Relaxed structures from a DFT study of interstitial Si in CdS (P63mc)

They can include metastable forms and reference structures, such as a clean host or a free molecule. Learned potentials proposed many of the starting structures, and made any amorphous part.

A periodic cell (Cd24S24Si, charge -2), relaxed in r2SCAN+rVV10:
49
Lattice="8.2872 0 -6.7361 -4.1436 7.1769 -6.7361 4.1436 7.1769 6.7361" pbc="T T T"
Cd 5.951 8.457 -10.452
Cd 4.254 4.826 -10.046
Cd 2.019 8.363 -9.654
S 6.149 8.165 -7.718
S 4.315 4.664 -7.534
S 1.977 8.247 -7.117
Cd 8.153 9.411 -6.904
Cd 4.197 9.465 -6.786
Cd 2.232 5.783 -6.728
Cd 6.455 5.821 -6.559
Cd -0.067 9.6 -6.559
Cd 4.532 2.29 -6.5
Cd 6.355 13.167 -6.52
S 6.869 3.259 -5.514
S 8.22 9.687 -4.351
S -2.021 5.975 -4.303
S 2.37 5.898 -4.2
S 4.186 9.582 -4.183
S 4.011 2.241 -3.979
S 6.342 6.235 -4.002
S 0.018 9.493 -4.039
S 6.261 13.188 -4.005
Si 7.996 2.597 -3.772
Cd 0.138 4.904 -3.687
Cd 4.47 4.652 -3.381
Cd 2.154 8.297 -3.42
Cd 4.141 11.965 -3.417
Cd 6.266 8.579 -3.168
Cd 8.372 4.914 -2.986
S 0.173 4.943 -1.204
S 10.291 8.064 -1.204
S 2.123 8.386 -0.851
S 4.313 4.739 -0.809
S -0.023 11.871 -0.83
S 4.201 11.942 -0.845
S 2.05 1.161 -0.726
Cd -0.102 2.413 -0.684
S 6.388 8.475 -0.648
S 8.359 4.815 -0.407
Cd 2.192 5.935 -0.159
Cd 2.062 13.053 -0.071
Cd 4.203 9.547 -0.017
Cd 6.252 6.071 0.123
S 2.048 5.94 2.363
S 4.083 9.592 2.521
S 6.125 5.946 2.667
Cd 1.939 8.346 3.03
Cd 4.007 4.743 3.371
Cd 6.057 8.332 3.462

A periodic cell (Cd24S24Si, charge -1, atomic moments summing to 0.5 μB), relaxed in r2SCAN+rVV10:
49
Lattice="8.2872 0 -6.7361 -4.1436 7.1769 -6.7361 4.1436 7.1769 6.7361" pbc="T T T"
Cd 4.24 4.814 -10.031
Cd 2.002 8.443 -9.923
S 6.226 8.198 -7.571
S 4.264 4.719 -7.506
S 2.048 8.343 -7.381
Cd 4.223 9.526 -6.775
Cd 8.219 9.5 -6.816
Cd 4.333 2.318 -6.657
Cd 2.173 5.911 -6.746
Cd 6.384 5.823 -6.576
Cd -0.006 9.58 -6.602
Cd 6.34 13.236 -6.573
S 7.08 2.947 -5.313
S -2.008 5.885 -4.309
S 8.217 9.665 -4.276
S 2.248 5.992 -4.216
S 4.175 9.599 -4.192
S 4.015 2.34 -4.126
S 6.295 6.109 -4.05
S 0.034 9.512 -4.09
S 6.305 13.24 -4.054
Si 8.355 2.621 -3.642
Cd 0.129 4.836 -3.58
Cd -2.138 8.263 -3.491
Cd 4.293 4.737 -3.371
Cd 4.194 11.99 -3.428
Cd 2.147 8.37 -3.348
Cd 6.224 8.475 -3.273
Cd 8.315 5.002 -2.91
S 10.223 8.164 -1.188
S 0.075 4.819 -1.084
S 4.217 11.943 -0.864
S 2.135 1.142 -0.809
S 4.203 4.745 -0.82
S 2.095 8.358 -0.802
S -0.025 11.923 -0.827
S 6.289 8.401 -0.744
Cd -0.056 2.276 -0.649
S 8.33 4.875 -0.367
Cd 2.085 5.91 -0.087
Cd 2.091 13.068 -0.092
Cd 4.179 9.559 -0.027
Cd 6.16 6.032 0.12
S 2.022 5.925 2.438
S 4.122 9.562 2.511
S 6.156 5.927 2.652
Cd 1.973 8.345 3.036
Cd 4.034 4.752 3.379
Cd 6.135 8.32 3.383

A periodic cell (Cd24S24Si, charge -1, atomic moments summing to 0.5 μB), relaxed in r2SCAN+rVV10:
49
Lattice="8.2872 0 -6.7361 -4.1436 7.1769 -6.7361 4.1436 7.1769 6.7361" pbc="T T T"
Cd 2.275 8.329 -10.072
S 4.109 4.539 -7.696
Si 2.085 8.785 -7.656
S 6.255 8.522 -7.613
Cd -2.139 6.137 -6.74
Cd 5.81 6.174 -6.746
Cd 4.361 9.961 -6.688
Cd 2.03 5.288 -6.43
S 3.127 7.548 -6.26
S 8.358 2.472 -4.351
S 8.321 9.53 -4.36
S 6.259 13.193 -4.336
S 4.245 2.33 -4.241
S -2.158 6.031 -4.215
S 6.106 6.032 -4.217
S 0.025 9.561 -4.164
S 4.265 9.834 -4.128
S 1.932 5.648 -3.909
Cd 2.202 8.259 -3.819
Cd 8.241 4.843 -3.531
Cd 8.232 11.895 -3.477
Cd 2.092 1.289 -3.439
Cd -2.085 8.434 -3.391
Cd 6.229 8.437 -3.413
Cd 4.176 4.669 -3.281
Cd 4.184 12.19 -3.326
Cd -0.26 4.675 -3.243
S 2.091 8.384 -1.153
S 8.283 5.056 -0.988
S 10.427 8.383 -0.957
S 2.011 1.311 -0.905
S 6.185 8.41 -0.871
S 0.043 12.001 -0.925
S 4.015 4.897 -0.779
S 4.021 12.003 -0.812
S -0.291 4.948 -0.748
Cd 1.889 6.084 -0.163
Cd 0.131 9.581 -0.176
Cd -0.033 2.538 -0.11
Cd 10.433 6.026 -0.106
Cd 4.043 9.538 -0.121
Cd 4.099 2.468 0.035
Cd 6.134 6.012 -0.039
Cd 8.346 9.393 -0.006
S 2.07 5.973 2.395
S 4.105 9.557 2.43
S 6.213 6.058 2.496
Cd 4.154 4.803 3.266
Cd 2.067 8.327 3.263

A periodic cell (Cd24S24Si, charge -1, atomic moments summing to 0.5 μB), relaxed in r2SCAN+rVV10:
49
Lattice="8.2872 0 -6.7361 -4.1436 7.1769 -6.7361 4.1436 7.1769 6.7361" pbc="T T T"
Cd 2.607 8.038 -9.852
S 4.113 4.769 -7.78
S 6.225 8.401 -7.72
S 2.268 8.106 -7.324
Cd 6.077 6.023 -6.848
Cd 4.283 2.423 -6.723
Cd 4.207 9.581 -6.732
Cd 2.093 5.706 -6.619
S 0.022 9.685 -4.525
S 8.449 2.343 -4.265
Si 3.66 2.657 -4.346
S -2.114 5.987 -4.27
S 6.077 6.13 -4.317
S 8.171 9.605 -4.324
S 6.107 13.154 -4.337
S 4.111 9.67 -4.206
S 1.82 6.091 -4.146
Cd 10.148 8.315 -3.46
Cd -1.857 8.394 -3.53
Cd 1.975 8.528 -3.496
Cd 8.215 11.986 -3.544
Cd -0.129 4.675 -3.372
Cd 7.939 4.669 -3.397
Cd 6.151 8.455 -3.373
Cd 4.029 12.059 -3.373
Cd 3.966 5.197 -3.226
S 5.257 2.876 -2.933
S 10.382 8.355 -0.956
S 8.137 4.777 -0.857
S 1.994 8.406 -0.948
S 6.24 8.424 -0.879
S 4.098 11.932 -0.852
S -0.073 11.992 -0.94
S 2.065 1.183 -0.829
S -0.132 4.761 -0.843
S 3.964 5.023 -0.686
Cd 4.27 2.433 -0.465
Cd 10.25 5.98 -0.156
Cd 4.108 9.509 -0.089
Cd -0.037 9.615 -0.103
Cd 2.022 13.142 -0.066
Cd -0.01 2.362 -0.04
Cd 6.132 6.075 0.044
Cd 1.832 6.078 0.054
S 3.865 9.528 2.43
S 1.793 5.912 2.573
S 6.073 6.02 2.571
Cd 3.97 4.794 3.235
Cd 6.002 8.449 3.376

A periodic cell (Cd24S24Si, charge -2), relaxed in r2SCAN+rVV10:
49
Lattice="8.2872 0 -6.7361 -4.1436 7.1769 -6.7361 4.1436 7.1769 6.7361" pbc="T T T"
Cd 4.187 5.04 -10.184
Cd 2.323 8.441 -10.105
S 4.146 4.829 -7.692
S 6.296 8.421 -7.7
S 2.203 8.31 -7.578
Cd 2.022 5.878 -6.839
Cd 4.312 2.508 -6.705
Cd 4.269 9.567 -6.732
Cd 6.061 6.056 -6.589
Cd 0.086 9.24 -6.534
S 8.811 9.965 -4.417
S 8.516 2.417 -4.263
S 1.879 5.823 -4.331
S -2.035 6.165 -4.322
S 6.23 13.268 -4.305
S 4.294 2.293 -4.184
Si 6.593 6.433 -4.223
S 4.422 9.706 -4.228
S 0.48 9.398 -4.061
Cd 0.187 11.858 -3.586
Cd 6.769 8.795 -3.452
Cd 4.1 12.079 -3.546
Cd -0.185 4.759 -3.385
Cd 8.267 4.828 -3.389
Cd -1.779 8.522 -3.449
Cd 2.74 8.025 -3.326
Cd 3.567 4.349 -3.032
S 4.906 6.393 -2.85
S 4.075 11.942 -0.99
S -0.021 11.957 -1.006
S 2.124 1.128 -0.915
S -0.13 4.811 -0.879
S 10.452 8.403 -0.867
S 8.246 4.769 -0.813
S 2.185 8.278 -0.831
S 6.405 8.606 -0.847
S 3.866 4.433 -0.461
Cd 6.013 6.016 -0.491
Cd 0.093 9.559 -0.155
Cd 0.111 2.437 -0.058
Cd 10.341 5.975 -0.128
Cd 2.015 13.092 -0.086
Cd 4.233 9.564 -0.046
Cd 1.914 5.928 0.116
S 6.239 6.02 2.189
S 4.285 9.569 2.503
S 2.223 5.949 2.619
Cd 6.307 8.259 3.275
Cd 2.202 8.353 3.323

A periodic cell (Cd24S24Si), relaxed in r2SCAN+rVV10:
49
Lattice="8.2872 0 -6.7361 -4.1436 7.1769 -6.7361 4.1436 7.1769 6.7361" pbc="T T T"
Cd 2.255 8.307 -10.213
Si 1.719 8.612 -7.8
S 4.131 4.671 -7.684
S 6.343 8.412 -7.62
Cd 8.179 2.439 -6.848
Cd -2.172 6.092 -6.744
Cd 6.029 6.057 -6.746
Cd 2.076 5.428 -6.474
Cd 4.654 9.861 -6.498
S 2.979 7.867 -6.341
S 6.236 13.151 -4.392
S 4.225 2.384 -4.258
S 8.361 2.434 -4.34
S 8.329 9.567 -4.327
S -2.124 6.028 -4.221
S 6.146 6.021 -4.217
S -0.001 9.622 -4.205
S 1.989 5.783 -3.989
S 4.321 9.773 -4.006
Cd 2.156 8.363 -3.726
Cd 2.095 1.294 -3.469
Cd 8.25 4.803 -3.515
Cd 8.247 11.941 -3.482
Cd -2.053 8.419 -3.404
Cd -0.172 4.714 -3.316
Cd 4.171 4.717 -3.303
Cd 6.319 8.387 -3.345
Cd 4.187 12.176 -3.312
S 2.109 8.402 -1.104
S 8.179 4.775 -0.953
S 10.325 8.34 -0.953
S 1.928 1.25 -0.938
S -0.019 11.991 -0.903
S -0.162 4.851 -0.803
S 4.032 4.932 -0.799
S 6.217 8.374 -0.826
S 4.058 12.041 -0.797
Cd 10.292 5.96 -0.178
Cd 1.919 6.104 -0.106
Cd 0.155 9.595 -0.128
Cd 4.095 9.562 -0.13
Cd 3.903 2.54 0.023
Cd 6.159 5.989 0.013
Cd 8.314 9.505 -0.023
S 2.047 5.991 2.441
S 4.124 9.578 2.416
S 6.223 6.045 2.529
Cd 4.14 4.842 3.3
Cd 2.088 8.367 3.262

A periodic cell (Cd24S24Si, atomic moments summing to 1 μB), relaxed in r2SCAN+rVV10:
49
Lattice="8.2872 0 -6.7361 -4.1436 7.1769 -6.7361 4.1436 7.1769 6.7361" pbc="T T T"
Si 1.256 8.025 -7.991
S 4.145 4.727 -7.678
S 6.35 8.419 -7.598
Cd 8.143 2.455 -6.757
Cd 6.088 6.051 -6.763
Cd -2.08 6.048 -6.745
S 2.815 8.072 -6.584
Cd 4.59 9.877 -6.574
Cd 2.087 5.556 -6.502
S 4.081 2.485 -4.353
S 6.264 13.198 -4.357
S 8.335 9.592 -4.28
S 8.331 2.443 -4.233
S -2.071 6.037 -4.217
S 6.185 6.031 -4.234
S 0.012 9.619 -4.232
S 4.303 9.776 -4.058
S 2.028 5.867 -4.007
Cd 2.184 8.396 -3.688
Cd 6.208 1.291 -3.64
Cd 8.292 4.853 -3.495
Cd 8.284 11.99 -3.472
Cd 2.078 1.267 -3.413
Cd -2.035 8.416 -3.378
Cd 6.292 8.405 -3.376
Cd -0.101 4.742 -3.313
Cd 4.194 4.78 -3.312
Cd 4.253 12.166 -3.246
S 2.09 8.351 -1.071
S 8.269 4.856 -0.952
S 1.858 1.228 -0.887
S 6.185 8.324 -0.857
S 10.314 8.36 -0.907
S 0.041 11.971 -0.889
S -0.101 4.837 -0.792
S 4.132 4.864 -0.797
S 4.082 11.892 -0.748
Cd 2.005 6.045 -0.094
Cd 10.386 5.969 -0.136
Cd 4.08 9.467 -0.063
Cd 8.245 9.532 -0.125
Cd 0.157 9.581 -0.079
Cd 3.864 2.517 0.011
Cd 6.237 5.972 0.051
S 2.105 6.005 2.454
S 4.13 9.581 2.473
S 6.279 6.031 2.564
Cd 4.185 4.832 3.317
Cd 2.09 8.378 3.306

A periodic cell (Cd24S24Si, charge -2), relaxed in r2SCAN+rVV10 with forces of up to 0.11 eV/Å left:
49
Lattice="8.2872 0 -6.7361 -4.1436 7.1769 -6.7361 4.1436 7.1769 6.7361" pbc="T T T"
Cd 2.37 8.486 -9.968
S 3.896 4.628 -7.659
Si 1.766 7.928 -7.651
S 6.492 8.518 -7.68
Cd 8.172 2.506 -6.877
Cd 1.59 5.589 -6.77
Cd 5.63 6.277 -6.768
Cd 0.082 9.536 -6.828
Cd -2.256 6.139 -6.706
Cd 4.766 9.997 -6.484
S 3.444 7.937 -6.252
S 8.432 2.481 -4.362
S 8.393 9.603 -4.37
S 6.244 13.305 -4.361
S 4.278 2.388 -4.203
S 1.904 5.785 -4.18
S 6.128 6.049 -4.238
S -2.173 6.063 -4.18
S 0.154 9.646 -4.249
Cd 2.364 8.374 -3.864
S 4.479 9.974 -3.919
Cd 8.243 4.844 -3.544
Cd -1.928 8.488 -3.454
Cd 2.147 1.291 -3.409
Cd 4.068 4.779 -3.384
Cd 6.359 8.422 -3.369
Cd 8.173 11.968 -3.436
Cd -0.175 4.76 -3.289
Cd 4.262 12.347 -3.126
S 2.149 8.205 -1.183
S 8.176 4.843 -0.986
S 1.948 1.3 -0.886
S 10.312 8.368 -0.943
S -0.099 12.013 -0.902
S 3.978 4.8 -0.841
S -0.409 4.915 -0.777
S 6.264 8.28 -0.829
S 3.593 11.644 -0.782
Cd 1.815 5.936 -0.159
Cd 0.337 9.61 -0.197
Cd 10.25 6 -0.103
Cd 6.082 5.892 -0.003
Cd 4.099 9.294 -0.05
Cd 8.298 9.52 0.039
S 2.077 5.991 2.405
S 6.255 6.058 2.521
S 4.156 9.564 2.484
Cd 4.178 4.835 3.307
Cd 2.098 8.355 3.279

A periodic cell (Cd24S24Si, charge -1, atomic moments summing to 0.5 μB), relaxed in r2SCAN+rVV10:
49
Lattice="8.2872 0 -6.7361 -4.1436 7.1769 -6.7361 4.1436 7.1769 6.7361" pbc="T T T"
Cd 2.304 8.377 -10.08
S 4.022 4.663 -7.673
Si 1.692 8.14 -7.698
S 6.403 8.483 -7.645
Cd 8.128 2.491 -6.836
Cd 5.862 6.164 -6.763
Cd -2.196 6.123 -6.74
Cd 1.905 5.6 -6.583
Cd 4.693 9.954 -6.492
S 3.27 7.885 -6.267
S 8.353 9.578 -4.353
S 6.263 13.223 -4.409
S 8.379 2.464 -4.332
S 4.249 2.37 -4.227
S -2.148 6.045 -4.212
S 6.124 6.041 -4.225
S 0.068 9.617 -4.204
S 1.939 5.777 -4.04
S 4.39 9.903 -3.961
Cd 2.266 8.368 -3.8
Cd 8.242 4.837 -3.53
Cd 8.216 11.948 -3.465
Cd 2.099 1.304 -3.444
Cd -2.012 8.447 -3.422
Cd 6.321 8.418 -3.366
Cd -0.192 4.728 -3.292
Cd 4.124 4.73 -3.334
Cd 4.235 12.303 -3.251
S 2.137 8.298 -1.145
S 8.2 4.838 -0.972
S 10.291 8.374 -0.959
S 1.863 1.281 -0.923
S -0.026 11.99 -0.916
S 4.032 4.785 -0.806
S -0.273 4.902 -0.778
S 6.219 8.329 -0.837
S 3.908 11.901 -0.783
Cd 10.312 5.994 -0.172
Cd 0.244 9.587 -0.166
Cd 1.92 5.997 -0.145
Cd 4.085 9.466 -0.113
Cd 4.017 2.35 -0.003
Cd 6.121 5.939 -0.012
Cd 8.273 9.516 0.012
S 2.067 5.988 2.417
S 4.124 9.581 2.433
S 6.233 6.064 2.51
Cd 4.166 4.833 3.287
Cd 2.089 8.359 3.26

A periodic cell (Cd48S48Si), relaxed in r2SCAN+rVV10:
97
Lattice="0 0 13.4722 12.4308 7.1769 0 0 14.3539 0" pbc="T T T"
Cd 10.313 5.975 0.005
Cd 8.306 9.606 0.016
Cd 4.132 16.697 0.025
Cd 8.279 16.786 0.011
Cd 0.002 2.369 0.065
Cd 6.215 5.986 0.096
Cd 2.007 13.189 0.062
Cd 6.236 13.16 0.072
Cd 10.313 13.188 0.063
S 2.085 5.944 2.335
S 4.192 9.584 2.335
S 0.057 9.539 2.433
S 10.33 5.967 2.535
S 8.336 9.604 2.542
S 8.298 16.785 2.54
S 0.026 2.386 2.588
S 6.183 6.004 2.615
S 2.042 13.147 2.588
S 6.231 13.142 2.596
S 10.352 13.192 2.591
S 4.148 16.698 2.551
Cd 2.231 8.294 3.249
Cd 0.04 4.824 3.281
Cd 4.078 4.76 3.297
Cd 6.22 8.45 3.294
Cd 4.13 11.907 3.293
Cd 10.41 15.62 3.341
Cd 12.393 19.068 3.33
Cd 8.262 4.805 3.414
Cd 10.374 8.35 3.356
Cd 8.31 11.967 3.436
Cd 2.087 15.531 3.424
Cd 6.255 15.555 3.353
Si 1.712 8.583 5.678
S 4.152 4.633 5.843
S 6.353 8.441 5.842
S 8.184 4.844 5.941
S 10.38 8.402 5.88
S 4.072 11.964 5.862
S 12.39 12.018 5.858
S 6.207 15.522 5.882
S 10.181 15.601 5.871
S 12.289 19.243 5.868
S 2.041 1.183 5.95
S 8.278 11.988 5.962
Cd 6.066 6.067 6.676
Cd 12.409 9.61 6.714
Cd 1.967 13.121 6.733
Cd 6.166 13.159 6.712
Cd 10.338 13.248 6.747
Cd 10.244 6.052 6.759
Cd 8.389 9.608 6.782
Cd 4.155 16.634 6.763
Cd 8.17 16.816 6.776
Cd 12.189 16.867 6.78
Cd 2.082 5.393 7.024
Cd 4.655 9.845 7.027
S 2.984 7.842 7.131
S 6.152 6.018 9.227
S 12.396 9.544 9.25
S 6.206 13.207 9.248
S 10.325 5.973 9.286
S 8.325 9.583 9.305
S 2.026 13.182 9.266
S 10.322 13.172 9.28
S 4.159 16.712 9.292
S 8.282 16.78 9.3
S 12.389 16.77 9.298
S 1.985 5.749 9.511
S 4.296 9.753 9.515
Cd 2.127 8.334 9.767
Cd 2.052 1.224 10.099
Cd 8.219 4.829 10.087
Cd 10.366 8.336 10.147
Cd 8.235 11.984 10.104
Cd 10.344 15.552 10.138
Cd 12.41 19.149 10.133
Cd 4.197 4.729 10.175
Cd 6.295 8.353 10.176
Cd 12.247 11.857 10.234
Cd 4.124 12.168 10.216
Cd 6.246 15.568 10.151
S 2.067 8.371 12.399
S 2.053 1.201 12.637
S 8.248 4.806 12.626
S 8.276 11.98 12.641
S 4.189 4.748 12.693
S 6.256 8.353 12.693
S 10.363 8.375 12.672
S 12.359 11.942 12.739
S 4.116 12.047 12.725
S 6.226 15.54 12.68
S 10.332 15.556 12.66
S 12.403 19.155 12.658
Cd 4.11 9.573 13.247
Cd 2.081 6.004 13.252
Cd 0.037 9.543 13.371

A periodic cell (Cd48S48Si, charge -1, atomic moments summing to 0.5 μB), relaxed in r2SCAN+rVV10:
97
Lattice="0 0 13.4722 12.4308 7.1769 0 0 14.3539 0" pbc="T T T"
Cd 6.188 5.998 0.044
Cd 6.209 13.143 0.02
Cd 1.981 13.17 0.029
Cd 8.286 16.776 0.02
Cd 12.407 9.514 0.061
Cd 10.274 13.179 0.066
S 2.074 5.921 2.338
S 4.169 9.584 2.3
S 0.098 9.488 2.446
S 8.313 9.565 2.502
S 6.222 13.123 2.542
S 4.142 16.647 2.512
S 8.309 16.781 2.55
S 10.319 20.276 2.527
S 0.002 2.369 2.58
S 6.156 5.997 2.567
S 2.011 13.135 2.553
S 10.336 13.188 2.59
Cd 4.071 4.711 3.268
Cd 0.026 4.816 3.291
Cd 10.352 8.314 3.326
Cd 6.176 8.439 3.286
Cd 4.108 11.897 3.272
Cd 6.26 15.524 3.332
Cd 12.391 19.02 3.334
Cd 8.221 4.81 3.43
Cd 2.247 8.239 3.361
Cd 8.29 11.933 3.386
Cd 2.069 15.511 3.414
Cd 10.43 15.616 3.367
S 4.117 4.506 5.793
S 6.254 8.515 5.818
Si 2.086 8.72 5.788
S 4.142 12.184 5.807
S 2.014 1.176 5.939
S 8.056 4.917 5.949
S 10.322 8.358 5.856
S 8.323 11.97 5.917
S 12.34 11.953 5.853
S 6.305 15.537 5.861
S 10.292 15.656 5.901
S 12.247 19.213 5.862
Cd 10.189 6 6.74
Cd 5.842 6.152 6.665
Cd 8.328 9.584 6.74
Cd 12.351 9.552 6.695
Cd 1.935 13.095 6.68
Cd 6.275 13.187 6.722
Cd 10.348 13.281 6.72
Cd 4.192 16.529 6.733
Cd 8.252 16.888 6.735
Cd 4.356 9.909 6.826
Cd 12.422 16.809 6.764
Cd 2.029 5.275 7.029
S 3.136 7.523 7.226
S 6.114 5.994 9.214
S 12.337 9.488 9.234
S 1.998 13.166 9.225
S 8.3 9.53 9.27
S 6.216 13.192 9.25
S 10.294 13.151 9.259
S 4.155 16.659 9.266
S 12.418 16.694 9.309
S 8.293 16.77 9.274
S 10.321 20.258 9.272
S 4.23 9.794 9.381
S 1.912 5.608 9.558
Cd 2.163 8.215 9.686
Cd 2.021 1.206 10.058
Cd 8.186 4.814 10.072
Cd 10.32 8.264 10.129
Cd 6.183 8.376 10.062
Cd 8.232 11.924 10.074
Cd 10.345 15.535 10.13
Cd 6.264 15.556 10.127
Cd 12.424 19.078 10.108
Cd 4.169 4.683 10.154
Cd 4.104 12.159 10.171
Cd 12.157 11.786 10.259
S 2.078 8.325 12.353
S 2.027 1.186 12.603
S 8.226 4.79 12.613
S 6.225 8.349 12.597
S 8.26 11.948 12.614
S 12.389 19.107 12.642
S 4.174 4.723 12.676
S 10.342 8.336 12.658
S 4.092 12.036 12.68
S 6.232 15.535 12.658
S 10.337 15.548 12.659
S 12.313 11.914 12.758
Cd 4.091 9.557 13.238
Cd 2.05 5.973 13.257
Cd 0.076 9.491 13.382
Cd 8.268 9.567 13.447
Cd 4.119 16.671 13.46
Cd 10.308 20.284 13.469

A periodic cell (Cd24S24Si, charge -1, atomic moments summing to 0.5 μB), relaxed in r2SCAN+rVV10:
49
Lattice="8.2872 0 -6.7361 -4.1436 7.1769 -6.7361 4.1436 7.1769 6.7361" pbc="T T T"
Cd 2.293 8.208 -9.978
Si 4.142 5.301 -7.705
S 6.367 8.578 -7.661
S 2.096 8.623 -7.5
Cd 8.245 2.531 -6.734
Cd -2.13 6.07 -6.715
Cd 6.24 6.186 -6.726
Cd 4.286 9.624 -6.726
Cd 1.788 6.319 -6.589
S 3.147 4.053 -6.274
S 6.225 13.165 -4.396
S 8.28 9.525 -4.321
S -0.005 9.651 -4.303
S 8.321 2.416 -4.211
S -2.157 5.981 -4.221
S 6.209 5.978 -4.19
S 4.21 9.669 -4.199
S 1.933 6.246 -4.045
S 4.27 2.085 -3.94
Cd 4.029 4.696 -3.807
Cd 4.155 12.098 -3.457
Cd 8.304 4.821 -3.431
Cd -2.019 8.375 -3.443
Cd 6.231 8.363 -3.403
Cd -0.064 4.899 -3.312
Cd 2.09 8.618 -3.307
Cd 8.163 11.836 -3.344
S 4.027 4.809 -1.141
S 10.399 8.45 -0.952
S 8.281 4.817 -0.897
S 6.166 8.204 -0.89
S 0.013 12.068 -0.94
S 4.059 12.139 -0.927
S 1.991 1.264 -0.818
S 0.03 4.918 -0.786
S 2.257 8.565 -0.788
Cd 10.355 6.039 -0.162
Cd 4.056 2.536 -0.115
Cd 6.078 5.807 -0.145
Cd 2.142 6.123 -0.122
Cd 0.139 9.704 -0.09
Cd 4.399 9.794 -0.012
Cd 8.294 8.931 0.27
S 6.172 5.989 2.4
S 2.068 6.052 2.438
S 4.211 9.689 2.529
Cd 2.114 8.457 3.229
Cd 4.11 4.839 3.28
Cd 6.168 8.328 3.392

A periodic cell (Cd24S24Si, charge -1, atomic moments summing to 0.5 μB), relaxed in r2SCAN+rVV10:
49
Lattice="8.2872 0 -6.7361 -4.1436 7.1769 -6.7361 4.1436 7.1769 6.7361" pbc="T T T"
Cd 6.222 8.455 -10.077
Cd 4.173 4.803 -9.962
S 2.02 8.391 -7.611
S 4.03 4.893 -7.454
S 6.173 8.335 -7.537
Cd 4.179 2.469 -6.835
Cd 1.892 6.028 -6.76
Cd 8.26 9.502 -6.765
Cd 6.193 5.941 -6.717
Cd 4.078 9.498 -6.736
Cd 8.313 2.424 -6.643
Cd 0.1 9.671 -6.623
Cd 6.123 12.902 -6.346
S 4.025 2.389 -4.2
S 2.03 6.048 -4.21
S 6.172 5.981 -4.192
S -2.154 6.065 -4.179
S 4.083 9.591 -4.189
S 8.207 9.645 -4.217
S 8.258 2.444 -4.078
S -0.031 9.75 -4.096
S 6.118 13.023 -3.806
Cd 6.124 1.188 -3.465
Cd -0.066 4.82 -3.489
Cd 4.086 4.763 -3.42
Cd 1.989 8.424 -3.38
Cd 6.168 8.372 -3.409
Cd 8.231 4.834 -3.256
Cd 3.905 11.969 -3.318
Cd 1.933 1.307 -3.24
S -0.107 4.73 -0.949
S 4.16 4.821 -0.879
S 6.211 8.399 -0.904
S 2.035 8.312 -0.845
S 3.931 12.056 -0.802
S 2.206 1.31 -0.699
S 8.194 4.726 -0.735
S -0.106 11.872 -0.747
Si 10.262 8.119 -0.266
Cd 4.136 9.618 -0.28
Cd 1.997 5.86 -0.173
Cd 6.175 6.059 0.037
Cd 1.851 13.266 0.012
S 4.258 9.736 2.207
S 1.89 5.953 2.334
S 6.073 6.093 2.57
Cd 2.086 8.491 2.769
Cd 3.946 5.037 3.48
S 3.314 7.902 4.823

A periodic cell (Cd24S24Si, charge -1, atomic moments summing to 0.5 μB), relaxed in r2SCAN+rVV10:
49
Lattice="8.2872 0 -6.7361 -4.1436 7.1769 -6.7361 4.1436 7.1769 6.7361" pbc="T T T"
Cd 2.427 8.208 -9.896
S 4.082 4.875 -7.772
S 6.153 8.311 -7.553
S 1.955 8.27 -7.452
Cd 6.154 5.881 -6.76
Cd 4.055 9.537 -6.816
Cd 8.192 9.558 -6.764
Cd 2.048 5.842 -6.644
Cd 7.962 2.339 -6.53
Si 3.426 2.643 -4.596
S 5.554 2.924 -4.377
S 6.247 6.137 -4.26
S 4.084 9.673 -4.287
S 6.171 13.17 -4.269
S -1.925 5.893 -4.207
S 0.091 9.627 -4.243
S 8.278 9.637 -4.245
S 8.64 2.298 -4.087
S 2.025 6.053 -4.128
Cd 6.163 8.503 -3.553
Cd 8.316 12.053 -3.541
Cd 8.169 4.704 -3.415
Cd 10.271 8.338 -3.374
Cd 4.099 12.021 -3.364
Cd 0.095 4.595 -3.339
Cd 4.181 4.942 -3.305
Cd -1.774 8.241 -3.327
Cd 2.107 8.437 -3.346
Cd 2.123 1.167 -3.116
S 5.883 8.173 -1.085
S 8.171 4.759 -0.866
S 10.104 8.403 -0.868
S -0.057 4.669 -0.803
S 4.061 4.728 -0.791
S 1.959 8.331 -0.824
S 4.103 11.89 -0.83
S -0.108 11.964 -0.814
S 1.819 1.132 -0.633
Cd 7.852 9.603 -0.326
Cd 10.218 6.023 -0.075
Cd 3.967 2.314 -0.043
Cd 1.983 5.93 0.007
Cd 4.056 9.495 0.037
Cd 2.029 13.071 0.005
Cd 6.128 5.941 0.066
S 1.973 5.951 2.54
S 4.068 9.425 2.546
S 6.133 5.981 2.592
Cd 4.054 4.8 3.381

A periodic cell (Cd24S24Si), relaxed in HSE06:
49
Lattice="8.2872 0 -6.7361 -4.1436 7.1769 -6.7361 4.1436 7.1769 6.7361" pbc="T T T"
Cd 2.246 8.313 -10.241
Si 1.706 8.61 -7.809
S 4.128 4.672 -7.674
S 6.334 8.413 -7.616
Cd 8.183 2.437 -6.84
Cd -2.167 6.093 -6.745
Cd 6.032 6.055 -6.746
Cd 2.08 5.431 -6.472
Cd 4.652 9.859 -6.499
S 2.967 7.875 -6.348
S 6.231 13.147 -4.382
S 4.208 2.39 -4.255
S 8.364 2.433 -4.332
S 8.328 9.565 -4.326
S -2.129 6.025 -4.222
S 6.146 6.022 -4.215
S -0.003 9.62 -4.208
S 2.002 5.792 -4.007
S 4.317 9.76 -4.025
Cd 2.151 8.364 -3.714
Cd 2.086 1.289 -3.467
Cd 8.247 4.803 -3.51
Cd 8.243 11.938 -3.477
Cd -2.049 8.416 -3.402
Cd -0.16 4.727 -3.326
Cd 4.17 4.721 -3.299
Cd 6.316 8.388 -3.347
Cd 4.183 12.16 -3.316
S 2.108 8.4 -1.073
S 10.327 8.346 -0.956
S 1.928 1.25 -0.936
S 8.193 4.778 -0.942
S -0.016 11.995 -0.909
S -0.16 4.844 -0.813
S 4.047 4.918 -0.798
S 6.222 8.374 -0.828
S 4.07 12.049 -0.801
Cd 10.302 5.97 -0.172
Cd 1.93 6.086 -0.108
Cd 0.144 9.599 -0.13
Cd 4.101 9.57 -0.131
Cd 3.888 2.541 0.03
Cd 6.164 5.99 0.013
Cd 8.316 9.504 -0.021
S 2.045 5.989 2.443
S 4.121 9.585 2.419
S 6.226 6.042 2.528
Cd 4.143 4.838 3.294
Cd 2.088 8.366 3.259
